Computed values

GeTe2 [I4/mcm, #140]
functional: HSE06 hybrid DFT
formation energy from the elements: 0.1 eV per atom

TaPd3TeSe7 [Pm, #6], +2.4% [001] uniaxial strain
functional: HSE06+D3(BJ)
cell volume per atom: 21 Å³ per atom

SnCuNi4 [C2/m, #12]
functional: SevenNet-0 (machine-learned potential)
formation energy from the elements: -0.1 eV per atom

Al6Cu3Rh [P3m1, #156]
functional: WC
average DOS within approximately ±0.2 eV of the Fermi level: 0.183 states/eV per atom

NaNCO [Pm, #6]
functional: r²SCAN50
computed smallest valence-to-conduction band gap at the same k-point: 9.067 eV
median photon energy of the optical transitions: 11.83 eV

PbAl2ZrO6 [R32]
functional: r²SCAN+rVV10
formation energy from the elements: -2.9 eV per atom

TeOCl4 [I4/m, #87], keeping the WOCl4 lattice
functional: rev-vdW-DF2
VRH shear modulus G: 16.17 GPa
E_VRH: 40.32 GPa
ν (Hill average): 0.247

SnPbLi2S2Se2 [P2, #3], ordered, space group P2, 44% unlike pairs
functional: r2SCAN meta-GGA
formation energy from the elements: -0.9 eV per atom

CoTaZrSi2 [I-4m2, #119]
functional: DFT (PBEsol)
lowest Γ-point phonon frequency excluding acoustic modes (imaginary reported as negative): 103.5 cm-1

hexagonal diamond Si, sheared by +0.75% between the [0001] and [1-100] axes
functional: HSE06 hybrid DFT
remark: doubtful
average electron effective mass: 0.27 m_0
measured: unstrained Si (phase not stated): electron mass = 0.19 m_e (light electrons (smaller of two masses))

ZrTiO4 [P2/c], -3% biaxial strain in the (010) plane, other dimensions held
functional: DFT-LDA
computed smallest valence-to-conduction band gap at the same k-point: 3.338 eV
measured: unstrained ZrTiO4 (alloy, Pbcn): band gap = 3.65 eV (diffuse reflectance at room temperature)

Lu2SeO5 [Aem2, #39]
functional: MACE-MPA-0+D3(BJ) (machine-learned potential)
formation energy from the elements: -2.9 eV per atom

SiGe4 [R-3m, #166], +2% equibiaxial strain in (11-20)
functional: MS-PBEl
computed smallest valence-to-conduction band gap at the same k-point: 0.155 eV
measured: Si0.2Ge0.8 (hexagonal (lonsdaleite, 2H) random alloy, P63/mmc): band gap = 0.57 eV (nanostructure, 4 K, photoluminescence)

SrMnGa [P4/nmm]
functional: SevenNet-0 (machine-learned potential)
formation energy from the elements: -0.1 eV per atom

GaLi3Zr2 [Fmmm, #69]
functional: DFT (PBEsol)
formation energy from the elements: 0.0 eV per atom

Ti4CuRh [P4/mmm]
functional: AM05+SOC
average DOS within approximately ±0.2 eV of the Fermi level: 0.602 states/eV per atom

GeBi2Se2Te2 [R-3m, #166], pressurized to 6 GPa
functional: HSE06 hybrid DFT
computed electronic band gap: 0.0 eV

Au3Sc3S3Te2Se [Cm]
functional: HSE06 hybrid DFT
computed smallest valence-to-conduction band gap at the same k-point: 1.025 eV
hole eff. mass (directional harmonic avg.): 0.543 m_0

Fe3B [I-42m, #121], -3.6% equibiaxial strain in (100)
functional: r2SCAN meta-GGA
average DOS within approximately ±0.4 eV of the Fermi level: 0.560 states/eV per atom
spin polarization ratio near the Fermi energy: -24.47 %
maximum local spin moment: 2.349 μB

Ni6CoFe [Pmm2, #25]
functional: MACE-MPA-0 (machine-learned potential)
lowest Γ-point phonon frequency excluding acoustic modes (imaginary reported as negative): 138.8 cm-1

Ga2Al3P2As3 [Cm, #8]
functional: DFT (PBEsol)
formation energy from the elements: -0.4 eV per atom

Si2C3 [C2/m, #12], +2% uniaxial deformation along [100], cell otherwise fixed
functional: B1WC
computed electronic band gap: 2.0 eV

ZnCa4S5 [R-3m, #166], keeping the Ca4ZnSe5 lattice
functional: r2SCAN meta-GGA
hole eff. mass (directional harmonic avg.): 0.658 m_0

PtCoNi14 [Amm2]
functional: MACE-MPA-0 (machine-learned potential)
remark: without LO-TO splitting
highest-frequency Γ mode without LO–TO splitting: 285 cm-1

Nb4WCr3N4 [Amm2], +1% uniaxial strain along [100]
functional: HSE12
computed electronic band gap: 0.0 eV

SnZrPb2O6 [Pm, #6]
functional: SevenNet-l3i5 (machine-learned potential)
cell volume per atom: 15 Å³ per atom

MoCu6O8 [Pm-3, #200], -3.6% uniaxial deformation along [110], cell otherwise fixed
functional: DFT (PBEsol)
average DOS within approximately ±0.4 eV of the Fermi level: 0.709 states/eV per atom
E_strain: 9.179 meV atom⁻¹
applied uniaxial stress (σ > 0 for tension): -7.217 GPa

Pd2CoZr3Ge3 [Amm2, #38]
functional: r2SCAN meta-GGA
average DOS within approximately ±0.2 eV of the Fermi level: 0.667 states/eV per atom

ReCoIn [I4mm]
functional: DFT-LDA
remark: without LO-TO splitting
highest-frequency Γ mode without LO–TO splitting: 269 cm-1

CrCuTe2 [Cm, #8]
functional: N12
remark: not the ground state
net magnetic moment μ: 0.0 μ_B/atom

Be3Pb3S2Se4 [Cm, #8]
functional: r2SCAN meta-GGA
mean distance between the beryllium site and the 4 closest atoms: 2.279 Å

PbSiGe2 [Pmm2, #25]
functional: SCAN
average DOS within approximately ±0.2 eV of the Fermi level: 0.080 states/eV per atom